We ran HSE06 on a sheet of Sb2Te3 (space group R-3m) (3 layers) and found that its electron affinity χ is 4.3 eV.
When a neutral missing Cu atom in cubic PtCuNi intermetallic (space group F-43m, #216) (24-atom host supercell) is calculated with rSCAN, the net spin magnetisation per cell is 9.453 Bohr magnetons and the maximum site-projected spin moment is 1.015 Bohr magnetons.
We ran B3LYP on monoclinic Ga2Te2Se (space group Cc, #9) and found that its calculated bandgap energy is 2.1 eV. In experiments on Ga2Te2Se (defect zincblende with ordered vacancy planes, F-43m), the band gap is 1.22 eV (optical transmission and reflectance).
When AlN (aluminium nitride) is calculated with LAK, the calculated bandgap energy is 5.2 eV. Measurements on it find a band gap of 6.28 eV (wurtzite, 300 K).
When SiGe5N8 (space group Pm) is calculated with HSE06@PBE, the calculated width of the largest electronic gap close to E_F is 4.047 eV and the calculated energy gap between occupied and unoccupied states is 4.047 eV.
When monoclinic cesium thallium lead bromide (CsTl3Pb4Br12) (space group Pm, #6) is calculated with revPBE (remark: doubtful), the hole effective mass (harmonic mean over directions) is 1.929 m0.
We ran PBE on the (11-20) surface of RhCo (space group P-6m2) (6.6 Å film) and found that its net spin moment is 1.4 μB/atom.
When orthorhombic Mn2AuAl intermetallic (space group Pmmm, #47) is calculated with WC, the net spin moment is 1.5 μB/atom.
When a neutral In-on-Ga antisite defect (site 2 of 4) in monoclinic ordered In0.2Ga0.8As (space group Cm, #8) (30-atom cell, chemical potentials of the pure elements) is calculated with PBE+rVV10L (remark: doubtful: it includes the strain energy of another functional's geometry), the formation enthalpy is 0.2 eV.
We ran SevenNet-0 (machine-learned potential) on triclinic Ge2SnSiO8 (space group P1, #1) and found that its shear modulus (VRH average) is 17.44 GPa, its aggregate Young's modulus Y (VRH) is 42.08 GPa, its ω_max(Γ) of the simulation cell is 990.3 cm⁻¹, its Poisson's ratio from the Hill-averaged bulk and shear moduli is 0.207, its polycrystalline longitudinal elastic wave velocity v_l is 3.817 km/s and its polycrystalline transverse sound velocity is 2.321 km/s.
When a neutral B vacancy in Fe2Co21B6 (space group Fm-3m) (29-atom cell) is calculated with PW91, the density of states N(E) averaged over approximately E_F ± 0.4 eV is 1.111 states/eV per atom, the spin polarization near E_F is -54.32 %, the net spin magnetisation per cell is 31.46 Bohr magnetons and the maximum site-projected spin moment is 2.746 Bohr magnetons.
We ran r²SCAN+SOC on the (110) surface of tetragonal WSi2 (space group I4/mmm) (20.4 Å film) and found that its workfunction is 4.2 eV. Experimentally, WSi2 (I4/mmm) has a work function of 4.7 eV (300 K).
When the polar orthorhombic hafnium dioxide(100) surface (space group Pca2_1, #29) (10.6-Å-thick slab) is calculated with PW91, the E_vac − E_VBM is 7.1 eV.
We ran r2SCAN on the neutral Ba self-interstitial in benitoite (BaTiSi3O9) (28-atom host supercell) (remark: doubtful: the run may have ended in a false, metastable or unconverged electronic or spin state) and found that its calculated width of the largest electronic gap close to E_F is 3.826 eV and its calculated energy gap between occupied and unoccupied states is 0.000 eV.
We ran MACE-MPA-0+D3(BJ) (machine-learned potential) on ilmenite magnesium metastannate and found that its volume is 11 Å^3/atom.
We ran PBEsol on monoclinic WAs2 (tungsten diarsenide) (space group C2/m, #12) and found that its density of states N(E) averaged over approximately E_F ± 0.2 eV is 0.413 states/eV per atom.
We ran PBE on cubic barium strontium zirconium oxide (BaSrZr2O6) (space group Fm-3m, #225) and found that its mass density is 5.616 g/cm^3, its average nearest-neighbour interatomic distance is 2.277 Å, its cell parameter a is 8.413 Å, its average distance from Ba to its 12 nearest neighbors is 2.974 Å and its average distance from Sr to its 12 nearest neighbors is 2.974 Å.
When P incorporated on the Te sublattice (site 4 of 4) in monoclinic ordered W0.5Mo0.5Te2 (space group P2_1/m, #11) (dopant: P, 12.5%) is calculated with r²SCAN+D3(BJ), the density of states N(E) averaged over approximately E_F ± 0.4 eV is 0.351 states/eV per atom.
We ran r²SCAN+D3(BJ) on a 2D form of 3R-niobium disulphide (space group R3m, #160) (2L) and found that its density of states N(E) averaged over approximately E_F ± 0.2 eV is 0.923 states/eV per atom.
When the (100) surface of Cs2InAlBr4Cl2 (space group I4/mmm) (11.9 Å film) is calculated with HSE06@PBE (remark: doubtful: the cell's symmetry or starting geometry may have kept it from a lower structure), the electron affinity χ is 3.4 eV.
We ran LDA on a (100) slab of orthorhombic potassium nickel arsenide (K2NiAs2) (space group Cmcm, #63) (6.4-Å-thick slab) and found that its surface energy per unit area is 0.3 J m-2.
We ran PBE on the hexagonal ordered Ta0.25Nb0.75N(11-20) surface (space group P-6m2, #187) (6.0-Å-thick slab) and found that its average nearest-neighbour interatomic distance is 2.069 Å, its slab thickness between the outermost nuclei is 4.431 Å and its min. internuclear distance is 2.000 Å.
When the monoclinic ordered Ga0.4Al0.6Sb(100) surface (space group C2, #5) (19.4-Å-thick slab) is calculated with PBEsol, the average nearest-neighbour interatomic distance is 2.660 Å, the slab thickness between the outermost nuclei is 18.25 Å and the min. internuclear distance is 2.616 Å.
When Cl incorporated on the Se sublattice (site 1 of 6) in trigonal titanium tin platinum selenide (TiSnPtSe6) (space group P3m1, #156) (sublattice concentration 1/24) is calculated with PBE+D3(BJ), the density of states N(E) averaged over approximately E_F ± 0.4 eV is 0.308 states/eV per atom.